revPBE run on Fe-Co compound FeCo₄ (I4/mmm), (110) surface plane, t_film = 3.5 Å finished: work function = 4.1 eV
DFT-PBE run on Si2CGe (R3m), (11-20) surface, 5.1 Å film finished: work function = 4.8 eV
DFT-PBE run on Fe-Co-Pt compound FeCo₂Pt₃ (C2/m), (010) surface plane, t_film = 7.6 Å finished: work function = 5.0 eV
DFT-PBE run on trigonal barium disilicide(11-20) (P-3m1), t_film = 12.2 Å finished: work function = 3.0 eV
vdW-DF-cx run on Ag-Cd compound Ag₂Cd (Immm), (010) surface plane, t_film = 8.3 Å finished: work function = 4.3 eV
DFT-PBE run on graphite (carbon) (P6₃/mmc), 2D slab, 2 monolayers (remark: doubtful) finished: work function = 4.3 eV; vs measured: C (graphene, P63/mmc): work function = 4.34 eV (monolayer, film)
DFT-PBEsol run on antimony (Sb), slab model of the (0001) surface, with a thickness of about 15 Å finished: work function = 4.2 eV
DFT-PBE run on Mg-Lu compound MgLu, slab model of the (11-20) surface, ≈10 Å thick, Lu → Y substitution at the outermost Lu sites finished: work function = 3.1 eV
DFT-PBEsol run on PtPdGe₂ (platinum palladium germanide) (Pmn2₁), (100) surface plane, t_film = 3.6 Å finished: work function = 4.9 eV
RPBE run on Li-Sn compound Li₇Sn₂ (Cmmm), (110) surface plane, t_film = 11.9 Å finished: work function = 3.7 eV
rev-vdW-DF2 run on TiGaSb (titanium gallium antimonide) (Fdd2), (100) surface plane, t_film = 4.0 Å finished: work function = 4.5 eV
TPSS run on tantalum arsenide (TaAs) (I4₁md), (100) surface plane, t_film = 8.7 Å finished: work function = 4.7 eV
DFT-PBEsol run on nickel (Ni), (110) surface plane, t_film = 11.2 Å finished: work function = 4.2 eV; vs measured: work function = 5.04 eV (fcc, single crystal, (110) face, photoemission)
DFT (LDA) run on WTaS₂Se₂ (Cm), 2D slab, 2 monolayers (remark: doubtful) finished: work function = 6.0 eV
PBE+D3(BJ) run on TaSnS2Se2 (Pm), sheet, 2 layers finished: work function = 5.4 eV
DFT-PBEsol run on TaWO₄ (tantalum tungsten oxide) (Cmmm), (010) surface plane, t_film = 7.1 Å finished: work function = 5.4 eV
DFT-PBEsol run on Co-Ru compound Co₃Ru (P6₃/mmc), (0001) surface plane, t_film = 4.0 Å finished: work function = 5.1 eV
DFT-PBEsol run on TiSnSe4 (C2/m), sheet, 3 layers finished: work function = 5.7 eV
DFT-PBEsol run on ordered NiGe₀.₅Si₀.₅(010) (Pmc2₁), t_film = 16.9 Å finished: work function = 4.4 eV
DFT-PBEsol run on Cu₂ScN₂I(11-20) (P-6m2), t_film = 9.7 Å finished: work function = 4.4 eV
DFT-r2SCAN run on titanium monoselenide (TiSe) (Pnma), (001) surface plane, t_film = 6.3 Å finished: work function = 4.1 eV
DFT-r2SCAN run on eta2-CuAl(100) (C2/m), t_film = 10.9 Å finished: work function = 4.1 eV
DFT-PBE run on Cu-Al compound Cu₃Al (Pmmn), (100) surface plane, t_film = 8.5 Å finished: work function = 4.8 eV
DFT-PBE run on hafnium disilicide (HfSi₂), slab model of the (110) surface, ≈11 Å thick, Hf → Zr substitution at the outermost Hf sites finished: work function = 3.1 eV